Computed values

Formula & Theory & Mass density [g/cm^3] & Mean nearest-neighbour (NN) spacing [Å] & Cell length a [Å] & Mean distance between the lead site and the 3 closest atoms [Å] & measured \\
\hline
rock salt PbTe & rev-vdW-DF2 & 8.010 & 3.262 & 6.524 & 3.262 & density = 8.16 g/cm³ (given as specific gravity), a = 6.45 Å (single crystal, single-crystal X-ray diffraction) \\